Computed values

crystal  symmetry  case  functional  remark  result  measured
MnPd5  Amm2  -0.75% uniaxial strain along [100]  PBEsol+DMFT  -  maximum PM-phase persistent d-shell moment 4.132 μB; highest instantaneous on-site magnetic moment of the d electrons 4.207 μB  -
BaGdGe<sub>2</sub>  Cmcm, No. 63  -  HSE06  -  near-Fermi-level density of states (DOS, window half-width ≈ 0.2 eV) 0.359 states/eV per atom; spin polarization around the Fermi energy 30.98 %; largest local magnetic moment (spin contribution) 7.204 μB  -
MnFePtCo  Imm2  -  MS-PBEl  doubtful: it includes the strain energy of another functional's geometry  heat of formation -0.17 eV/atom  -
Ba2MgS3  P-3m1  -  PBEsol  -  elastic-constant Debye temperature T<sub>D</sub> 260.8 K  -
U<sub>2</sub>CoPtSn  Pmc2<sub>1</sub>, No. 26  -  LDA  -  near-Fermi-level density of states (DOS, window half-width ≈ 0.2 eV) 2.127 states/eV per atom; spin polarization around the Fermi energy 62.93 %; largest local magnetic moment (spin contribution) 1.408 μB  -
Li<sub>2</sub>MgCdN<sub>2</sub>  R3m, No. 160  -  LDA  -  calculated direct gap E<sub>g</sub>,dir 0.526 eV  -
Ag<sub>2</sub>AuIn  P4/mmm, No. 123  on the lattice of Ni2AuIn  PBEsol  -  K<sub>0</sub> 350 GPa  -
HfCoSi  Pnma  -1% biaxial strain in the (010) plane  PBEsol  -  near-Fermi-level density of states (DOS, window half-width ≈ 0.4 eV) 0.686 states/eV per atom; energy relative to the unstrained structure 2.966 meV per atom; avg. in-plane stress (+ = tension) -3.330 GPa  -
NaLiRaSnSe4  I-4  -2.4% biaxial strain in the (001) plane  mTASK  -  calculated E<sub>g</sub> 3.33 eV  -
PbHg<sub>4</sub>Se<sub>2</sub>Te<sub>3</sub>  C2/m, No. 12  -  PBEsol  -  near-Fermi-level density of states (DOS, window half-width ≈ 0.2 eV) 0.406 states/eV per atom  -
Sr<sub>2</sub>UZnO<sub>6</sub>  Fm-3m, No. 225  -  HSE06  doubtful  m<sub>h</sub>* (harmonic average over directions) 1.209 m_e  -
strontium magnesium molybdenum oxide  P-1, No. 2  -  HSE06  -  calculated direct gap E<sub>g</sub>,dir 3.613 eV; median of the optical transition energies 9.308 eV  optical gap = 2.7 eV (at room temperature, from the onset of optical absorption)
Cd<sub>5</sub>Al<sub>2</sub>  C2/c, No. 15  -  SCAN  doubtful: it includes the strain energy of another functional's geometry  heat of formation 0.12 eV/atom  -
Y<sub>4</sub>Co<sub>2</sub>Sn<sub>5</sub>  C2/m, No. 12  +1% biaxial strain in the (010) plane, other dimensions held  PBEsol  -  near-Fermi-level density of states (DOS, window half-width ≈ 0.4 eV) 0.679 states/eV per atom; energy relative to the unstrained structure 2.742 meV per atom; avg. in-plane stress (+ = tension) 1.855 GPa  -
PdPt2Ni8  C2/m  -  EAM (force field)  -  K<sub>0</sub> 192 GPa  -
IrCo<sub>4</sub>Pt<sub>2</sub>  R3m, No. 160  -  MACE-MPA-0 (machine-learned potential)  without LO-TO splitting  ω<sub>max</sub>(Γ) 254 cm-1  -
WMo<sub>11</sub>  Immm, No. 71  -  EAM (force field)  -  volume 15.7 A^3/atom  -
Ti<sub>2</sub>PtAl<sub>3</sub>  P6<sub>3</sub>/mmc, No. 194  -  MS-B86bl  doubtful  volume 15.8 A^3/atom  -
Pb<sub>3</sub>SnSSe<sub>3</sub>  Cm, No. 8  -  MACE-MPA-0 (machine-learned potential)  -  isotropic shear modulus μ (Hill approximation) 20.74 GPa; VRH-averaged elastic modulus E 53.78 GPa; Hill-averaged Poisson ratio 0.297; polycrystalline longitudinal elastic wave velocity v<sub>l</sub> 3.146 km s⁻¹; S-wave velocity of the polycrystalline material 1.691 km s⁻¹; elastic-constant Debye temperature T<sub>D</sub> 183.2 K  -
Ga4Te2SeS  Pm  +2% uniaxial strain along [010]  LDA  doubtful: the cells may differ in a second way, such as a distortion that only some of them made, so their differences needn't come from the stated change  calculated direct gap E<sub>g</sub>,dir 0.237 eV  -
Mn<sub>3</sub>HgS<sub>4</sub>  Pmm2, No. 25  -  r2SCAN  not the ground state  magnetic moment 1.88 Bohr magnetons per atom  -
MgZnSSe  R3m, No. 160  -  vdW-DF-C09  -  m<sub>h</sub>* (harmonic average over directions) 0.421 m_e  -
Ca<sub>2</sub>Au<sub>4</sub>Zn<sub>3</sub>Ga  P-4m2, No. 115  -3% uniaxial strain along [110]  PBEsol  -  energy relative to the unstrained structure 2.924 meV per atom; σ (uniaxial, tension positive) -1.853 GPa  -
Fr3KBr4  Cmmm  +3% uniaxial strain along [010], other dimensions held  DD-r2SCANH  -  calculated E<sub>g</sub> 6.66 eV  -